Simulation summary

Q: What does r²SCAN+rVV10 give for AgCdF₆ (P-1)?
A: The largest atomic moment is 0.39 μB, the magnetisation is 0.00 T and the lead of parallel spins over the best other order is -2 meV per magnetic atom.

Task: estimate the r²SCANh result for YHf5N4 (C2/m).
Answer: density 11.89 g/cm³ and energy above competing phases 116 meV/atom

Q: What does r²SCAN+rVV10 give for the (0001) facet of Bi₃AsTe₆ (R3m)?
A: The surface energy is 0.16 J/m².

Q: What does r2SCAN give for ScAlB₃ (Cmcm)?
A: The density is 3.50 g/cm³, the energy above competing phases is 30 meV/atom, the cohesive energy is 5.83 eV/atom and the states at Fermi level is 0.21 per eV per atom.

Task: estimate the r2SCAN result for the (01-12) facet of MgTi₂Ir₃ (P-3m1).
Answer: work function 4.59 eV

Q: What does r²SCANh give for Tb2PbTe (I41/amd) (remark: 4f levels left out)?
A: The computed band gap is 0.00 eV.

Task: estimate the r²SCAN+rVV10 result for CsK₂ (Fd-3m).
Answer: formation energy 0.00 eV per atom

Q: What does r2SCAN give for the (0001) facet of Gd₂Ni₇ (R-3m)?
A: The surface energy is 1.56 J/m².

Task: estimate the r²SCAN+rVV10 result for Zn₄TeS₃ (Pmn2₁).
Answer: shear modulus 32 GPa and Young's modulus 83 GPa

Q: What does r2SCAN give for Y₃NiSi₃ (Imm2)?
A: The density is 4.77 g/cm³, the energy above competing phases is 52 meV/atom, the cohesive energy is 5.28 eV/atom and the states at Fermi level is 0.53 per eV per atom.

Q: What does r2SCAN give for Nb₃₆Ga₁₇C₁₈P (P-6m2)?
A: The shear modulus is 109 GPa and the Young's modulus is 275 GPa.

Task: estimate the r2SCAN result for KCrUO₆(NO₃) (P2₁/c).
Answer: bulk modulus 20 GPa

Q: What does rev-vdW-DF2 give for YBiTe₃ (R3m)?
A: The formation energy is -0.81 eV per atom.

Task: estimate the r2SCAN result for CrTe₅ (P2/m).
Answer: density 6.33 g/cm³, energy above competing phases 64 meV/atom, cohesive energy 2.60 eV/atom and states at Fermi level 0.25 per eV per atom

Q: What does r²SCAN+rVV10 give for CeMgPd (P-62m) (remark: the magnetic order is undecided)?
A: The largest atomic moment is 1.02 μB, the magnetisation is 0.21 T, the size of the spin polarisation at Fermi level is 26 % and the lead of parallel spins over the best other order is 2 meV per magnetic atom.

Q: What does r2SCAN give for the (010) facet of HfTa₅C₅ (C2/m)?
A: The work function is 3.54 eV.

Task: estimate the PBEsol result for Ca5Ni2Sb (I4/mcm).
Answer: shear modulus 20 GPa and Young's modulus 50 GPa

Task: estimate the HSE06 result for KNa₃WO₅ (C2/m).
Answer: computed least direct gap 5.39 eV

As measured, SrGa2Ge2O8 (P21/c) has a volume of 14.67 Å³/atom (diffraction).
Q: What does HSE06 give for SrGa₂Ge₂O₈ (P2₁/c)?
A: The volume is 14.9 Å³ per atom.

Task: estimate the r2SCAN result for SmBi₃O₆ (R-3).
Answer: density 8.13 g/cm³ and energy above competing phases 85 meV/atom

Q: What does r2SCAN give for Mn₃Ga₉Si (P6₃/mmc) (no spin)?
A: The volume is 14.2 Å³ per atom.

Task: estimate the r²SCAN+rVV10 result for the (10-1) surface of Ni2V4O9 (Cc).
Answer: surface energy 1.51 J/m²

Q: What does the study of adsorption in the RPA (on RPBE's orbitals and r²SCAN's structures) give for the (110) facet of ZnBeO₂ (I-42d) (sites: 1)?
A: The adsorption energy of H in the RPA is 1.13 eV.

Q: What does r2SCAN give for Sc3PN (Pnma) (remark: the magnetic order is undecided)?
A: The magnetic moment is 0.17 μB per atom.

Q: What does r2SCAN give for the (110) facet of Zr₆Ni₇Al₁₆ (Fm-3m) (no spin)?
A: The surface energy is 1.92 J/m².

Q: What does r2SCAN give for the (20-21) facet of HfZr₃N₂ (P-3m1)?
A: The work function is 3.86 eV.

Q: What does the study of doping limits (r²SCAN, against HSE06's band edges) give for Cu2GeSeS2 (Cc)?
A: The n-type doping limit below the conduction-band bottom is 0.18 eV, the p-type doping limit above the valence-band top is -0.43 eV and the lower doping limit is -0.43 eV.

Task: estimate the r2SCAN result for CrRh₆Ga₅ (Cmmm).
Answer: root-mean-square Fermi velocity 3.91 10⁵ m/s, plasma frequency along a 3.45 eV, plasma frequency along b 3.15 eV and plasma frequency along c 2.67 eV

Q: What does r2SCAN give for CaY₃Au₂ (Pmc2₁)?
A: The formation energy is -0.68 eV per atom.

Q: What does r2SCAN give for Zr3Ni5 (Cmcm)?
A: The formation energy is -0.41 eV per atom.

Q: What does r2SCAN give for V₅Au (Cmmm)?
A: The shear modulus is 72 GPa and the Young's modulus is 187 GPa.

Q: What does r²SCAN+rVV10 give for Rb₂AuCd (Cmcm)?
A: The bulk modulus is 11 GPa.